At the GGA-PBEsol level, GeSi₃O₈ (P321) (-1% biaxial strain in the (0001) plane) shows a calculated band gap of 4.53 eV.
According to GGA-PBEsol, RuRh (C2) (+1% biaxial strain in the (010) plane, other dimensions held) has a calculated band gap of 0.00 eV.
At the PBE0 level, hafnium zirconium sulfide (HfZrS₄) (Pmmn) shows a calculated band gap of 2.37 eV.
According to revPBE+D3(BJ), Al3P2As (P3m1) (+1.6% biaxial strain in the (0001) plane) has a calculated band gap of 1.52 eV.
In experiments on LaScO3 (Pnma), the band gap is 6.0 eV (onset of optical conductivity). According to GGA-PBEsol, lanthanum scandium oxide (LaScO₃) (P-3m1) has a calculated band gap of 2.91 eV.
At the GGA-PBE level, Na₂LiSbO₄ (P-6m2) (+0.5% biaxial strain in the (0001) plane) shows a calculated band gap of 0.00 eV.
At the GGA-PBE level, strontium titanium ruthenium oxide (Sr₂TiRuO₆) (I4/m) (-3% biaxial strain in the (110) plane) shows a calculated band gap of 0.00 eV.
At the revPBE level, Fe₅Pt₃Ni₂ intermetallic (P4/mmm) (-4.5% biaxial strain in the (100) plane, other dimensions held) shows a calculated band gap of 0.00 eV.
At the GGA-PBE level, AgSn intermetallic (Pmmn) shows a calculated band gap of 0.00 eV.
According to MS2, silver sodium beryllium fluoride (AgNaBeF₄) (P6₃) has a calculated band gap of 2.69 eV.
At the LDA level, FeAgGa2 (Amm2) shows a calculated band gap of 0.00 eV.
According to LDA, B₄N₃P (Pmm2) has a calculated band gap of 0.36 eV.
According to r²SCAN, zinc tin oxide (ZnSnO₂) (P4mm) has a calculated band gap of 1.70 eV.
At the r²SCAN level, cesium strontium bromide (CsSrBr₃) (P1) (at 4 GPa) shows a calculated band gap of 5.11 eV.
According to GGA-PBE, CaPbW2O8 (I-4) (at 15 GPa) has a calculated band gap of 2.58 eV.
According to GGA-PBEsol, In₃GaPAs₃ (Pmm2) (+1.5% uniaxial strain along [100], other dimensions held) has a calculated band gap of 0.00 eV.
As measured, Si0.5Ge0.5 (alloy, amorphous) has an optical gap of 1.45 eV (film, hydrogenated a-Si,Ge:H, about 50 at.% Ge, glow discharge, Tauc plot). At the HSE level, SiGe (R-3m) (-1% biaxial strain in the (0001) plane) shows a calculated band gap of 0.94 eV.
At the GW (G0W0 from PBE) level, ScZn₂Se₃F (P-6m2) (at 8 GPa) shows a calculated band gap of 2.02 eV.
In the lab, HgTe (F-43m) shows a band gap of 0.0 eV (300 K). According to r2SCAN+D4, cubic HgTe (F-43m) has a calculated band gap of 0.00 eV.
At the HSEsol level, CaMg7Si4 (P-43m) shows a calculated band gap of 0.75 eV.
According to r2SCAN+rVV10, LaYCr2O6 (R3) has a calculated band gap of 2.42 eV.
According to PBE0, Cd₄S₃Se (Pm) has a calculated band gap of 2.47 eV.
At the PBE0@PBE level, M-type LuTaO₄ (C2/c) shows a calculated band gap of 6.64 eV.
At the r²SCAN level, lithium lutetium indium oxide (Li₂LuInO₄) (I-4m2) shows a calculated band gap of 3.17 eV.